compound, symmetry, system, experiment, functional, remark, result
full-Heusler SnFe2Ti, -, "V_{Sn}^×, 32-atom cell", -, PBE, -, average nearest-neighbor outward relaxation at the defect site -0.116 Å; largest displacement magnitude among host-lattice atoms 0.116 Å
Al2GaIn2As5, "Cm, No. 8", -, -, PBE+D3, -, cell volume per atom 26 Å³/atom
GaAl2Sb3, P3m1, -, -, LDA, -, calculated lowest direct bandgap 0.374 eV
α-quartz germanium oxide, "P3221, No. 154", "(0001) facet, 5.6 Å film", -, rigid-ion Morse (force field), -, surface formation energy 2.3 J/m^2
Al3InPAs3, Pm, "neutral P interstitial, 32-atom cell", -, PBE, doubtful, total magnetic moment per cell 0.906 Bohr magnetons
SnAgNi2, "Fm-3m, No. 225", "Cu_{Ni}, 1 in 16", -, MACE-MPA-0 (machine-learned potential), -, substitution energy E_sub 0.2 eV
AlB2N3, I-4m2, "(100) surface, 4.1 Å film", -, PW91, doubtful: the gap is so narrow that the bands may be crossed or inverted, calculated VBM–CBM gap 0.1 eV
VSc2N3, "P-3m1, No. 164", "(10-10) facet, 5.2 Å film", -, LDA, -, average nearest-neighbour interatomic distance 1.964 Å; slab thickness between the outermost nuclei 4.066 Å; minimum distance between any two atoms 1.824 Å
HfTiSi4, Amm2, "(010) surface, 7.2 Å film", -, r2SCAN, doubtful: it includes the strain energy of another functional's geometry, surface formation energy 2.0 J/m^2
rock salt lanthanum monotelluride, "Fm-3m, No. 225", -, -, PBEsol, -, density of states N(E) averaged over approximately EF ± 0.2 eV 0.672 states/eV per atom; ⟨vF⟩ 6.647 10⁵ m/s
NbTa2C3, "C2/m, No. 12", -, -, PBEsol, -, density of states N(E) averaged over approximately EF ± 0.4 eV 0.317 states/eV per atom
C54 titanium disilicide, "Fddd, No. 70", "(1 0 0) facet, 3.6 Å film", TiSi2 (Fddd): work function 3.95 eV, PBEsol, -, workfunction 4.0 eV
TiZrHf2O8, "Pm, No. 6", "V_{Hf}^× (site 1 of 2), 24-atom cell", -, HSE06, -, calculated max. energy gap near EF 2.154 eV; calculated E_LUMO − E_HOMO 0.390 eV; total magnetic moment per cell 4 Bohr magnetons; largest atomic spin magnetic moment 0.825 Bohr magnetons
CuSi2P3, P3m1, -, -, PBE, -, a-axis length 3.742 Å; lattice constant c 9.068 Å; D_calc 3.211 g/cm^3; average nearest-neighbour interatomic distance 2.243 Å; minimum distance between any two atoms 2.173 Å
InAlSc3N5, "P2/m, No. 10", -, -, LDA, doubtful, me* 0.49 mₑ
GaAl2In3N6, "Cm, No. 8", -, -, PBEsol, -, cell volume per atom 13 Å³/atom
InTiZrC, "P-6m2, No. 187", "Ti_{i}^×, 32-atom cell, from the pure elements", -, LAK, doubtful: it includes the strain energy of another functional's geometry, defect formation enthalpy ΔHf 5.5 eV
θ-Al2Cu, I4/mcm, "(100) surface, 12.0 Å film", -, PBE, doubtful: it includes the strain energy of another functional's geometry, surface formation energy 1.3 J/m^2
Ge2Bi3SbTe8, "Pm, No. 6", "nanosheet, 1 layer", -, HSE06@PBE, -, calculated lowest direct bandgap 1.352 eV
NbRu3, P4/mmm, "Co substituting for Ru (site 2 of 2), under -1.6% of biaxial strain in the (001) plane, 1 in 24", -, PET-OMat-S (machine-learned potential), -, substitution energy E_sub -0.1 eV
Na4ZrCO6, C2, "(100) surface, 14.0 Å film", -, HSE06@PBE, -, ionisation energy 5.7 eV
MoWS3Te, "P3m1, No. 156", "P_{S} (site 3 of 3), 1 in 12", -, PBE+D3(BJ), -, substitution energy E_sub 1.5 eV
IrPtGeSi, P21/m, "(010) surface, 7.2 Å film", -, LDA, -, workfunction 5.0 eV
titanium orthosilicate, "P-6m2, No. 187", "V_{O}^× (next to 2 Si), 36-atom cell", -, PBE, -, calculated max. energy gap near EF 3.358 eV; calculated E_LUMO − E_HOMO 3.358 eV
VReS3Te, "Pmn21, No. 31", "nanosheet, 1 layer", -, SCAN, -, calculated VBM–CBM gap 1.0 eV
WMoS2Se2, P3m1, "neutral W-on-Mo antisite, 24-atom cell, from the pure elements", -, PBEsol, doubtful: it includes the strain energy of another functional's geometry, defect formation enthalpy ΔHf 0.3 eV
CoIr, "R-3m, No. 166", "(11-20) facet, 7.8 Å film", -, LDA, doubtful, magnetization M 0.7 μB/atom
Ni3Fe2Mn, "P2/m, No. 10", -, -, PBE, -, calculated VBM–CBM gap 0.0 eV
AlScYN3, "P3m1, No. 156", "(11-20) facet, 4.8 Å film", -, HSE06, -, ionisation energy 3.9 eV
2H-WS2, P63/mmc, "sheet, 2 layers", -, rev-vdW-DF2, -, cleavage energy 0.4 J/m^2
rhombohedral Sb2Se3, R-3m, "sheet, 1 layer", bulk Sb2Se3 (Pnma): smallest direct gap 1.22 eV, r2SCAN+D4, -, calculated lowest direct bandgap 1.037 eV
Nb3Sn, Pm-3m, -, "NbSn0.3333 (alloy, Pm-3n): formation enthalpy -21.59 kJ/mol (298 K, Knudsen effusion mass spectrometry at high temperature)", PBEsol, -, E_form -0.1 eV per atom